DFT results

Calculations on trigonal BaSrMgH6 in P3m1, #156 with PET-MAD-S 1.6 (machine-learned potential) yield a formation enthalpy of -0.52 eV per atom. Calculations on rhombohedral SrZrPI in R3m, #160 with HSE06 (remark: doubtful: it includes the strain energy of another functional's geometry) yield a formation enthalpy of -1.15 eV per atom. With HSE06, we obtain for Pt2ZnGe2 in P-3m1 (at 8 GPa) a computed bandgap energy of 0.00 eV. Calculations on monoclinic Ag2CdSiSTe3 in Cm, #8 with r²SCAN+D4 yield a hole effective mass (harmonic mean over directions) of 0.533 m_0. Calculations on rhombohedral Ga2Al2P3Sb in R3m, #160 with GFN1-xTB (tight binding) yield a lowest ω_opt(Γ) (< 0 if imaginary) of 27.61 cm⁻¹. With N12-SX, we obtain for CsNaBr2 in P4/nmm (+0.75% biaxial strain in the (001) plane) a computed bandgap energy of 5.02 eV. With PET-MAD-S 1.6 (machine-learned potential), we obtain for rhombohedral CsAsCl6 in R-3m, #166 an elastic stiffness c44 of 1.57 GPa and a Hill-averaged Poisson ratio of 0.275. When Co2FeGa (Fm-3m) is measured, the volume is 11.80 Å³/atom (diffraction). Calculations on Heusler Co2FeGa with LDA yield a V/N of 10.8 Å³ per atom. Calculations on tetragonal Fe5Ga2Ge in I4/mmm, #139 with TASK yield a density of states N(E) averaged over approximately E_F ± 0.2 eV of 0.742 states/eV per atom, a spin polarisation near the Fermi level of -62.99 % and a max. atomic spin moment m_s of 2.730 μ_B. Calculations on tetragonal Cs2RbIrF6 in I4/m, #87 with HSE06 yield a computed E_g^dir of 4.747 eV. Calculations on tetragonal SrMgTi2N4 in P4mm, #99 with PBEsol yield a V/N of 13.3 Å³ per atom. Calculations on tetragonal YRh2Al2 in I4/mmm, #139 with r²SCAN+rVV10 yield a density of states N(E) averaged over approximately E_F ± 0.2 eV of 0.474 states/eV per atom. With PET-OMat-S (machine-learned potential), we obtain for HfTi5Sn4 in P4/m a lowest ω_opt(Γ) (< 0 if imaginary) of 74.43 cm⁻¹. Calculations on InGaSSe in R3m (+0.8% biaxial strain in the (0001) plane) with r²SCAN+D3(BJ) yield a strain energy of 1.089 meV per atom and a mean in-plane stress (negative in compression) of 0.850 GPa. Calculations on monoclinic ordered Sr1.5Ca1.5Ge5 in C2, #5 with PET-OMat-S (machine-learned potential) yield a lowest ω_opt(Γ) (< 0 if imaginary) of 50.23 cm⁻¹. With r²SCAN+SOC, we obtain for hexagonal TaSn2 in P6_222, #180 a density of states N(E) averaged over approximately E_F ± 0.2 eV of 0.471 states/eV per atom. Calculations on MnP-type PdSi in Pnma with rSCAN yield a density of states N(E) averaged over approximately E_F ± 0.2 eV of 0.233 states/eV per atom. Experimentally, MnMoO4 (C2/m) has a volume of 14.23 Å³/atom (diffraction). Calculations on wolframite-type manganese molybdate in P2/c, #13 with SevenNet-l3i5 (machine-learned potential) (remark: not the ground state) yield a V/N of 12.0 Å³ per atom. Calculations on tetragonal rutile vanadium dioxide (uniaxial strain ε = -2.25% along [110]) with MN15-L yield a net magnetization of 0.33 μ_B/atom. With AM05, we obtain for hexagonal Nb2Mn3Au in P6_3/mmc, #194 a density of states N(E) averaged over approximately E_F ± 0.4 eV of 1.032 states/eV per atom. Calculations on orthorhombic C8O4Te2 in Pnnm, #58 (biaxially strained by +1% in the (001) plane) with DSH yield a computed bandgap energy of 2.77 eV. With HSE06, we obtain for NaBe4Sb3 in R-3m (remark: doubtful: it includes the strain energy of another functional's geometry) a formation enthalpy of 0.07 eV per atom. With HSE06, we obtain for tetragonal AgZn2GaO4 in I-42m, #121 (external pressure of 4 GPa) a volumetric change of -2.882 %. Experimentally, unstrained AgSbS2 (miargyrite, C2/c) has a band gap of 1.7 eV. Calculations on alpha-AgSbS2 in C2/c (+2.4% biaxial strain in the (100) plane, other dimensions held) with HSE06@PBE yield a computed E_g^dir of 2.398 eV. With HSE06, we obtain for Ba2Lu2O5 in P4/mmm a V/N of 17.3 Å³ per atom. Calculations on orthorhombic Ni2In in Pnma, #62 (uniaxial strain ε = +1% along [001]) with GAM yield a density of states N(E) averaged over approximately E_F ± 0.4 eV of 0.786 states/eV per atom. With mTASK, we obtain for cubic NaSrHgBi in F-43m, #216 (biaxially strained by -1.5% in the (001) plane) an electron effective mass m* of 0.25 m_0. Calculations on orthorhombic ZrNiSb in Cmcm, #63 with r²SCAN+D3(BJ) yield a V/N of 20.4 Å³ per atom. Calculations on orthorhombic BaCa2Ga4 in Immm, #71 with vdW-DF2 yield a density of states N(E) averaged over approximately E_F ± 0.2 eV of 0.921 states/eV per atom. Calculations on rhombohedral YSc3O6 in R-3, #148 with LAK yield an electron effective mass m* of 1.41 m_0. Calculations on PdCu4Ag in F-43m with LDA yield a density of states N(E) averaged over approximately E_F ± 0.2 eV of 0.390 states/eV per atom. With HSE06, we obtain for tetragonal ordered Mg0.5Zn0.5Se in I-42d, #122 a computed bandgap energy of 2.99 eV.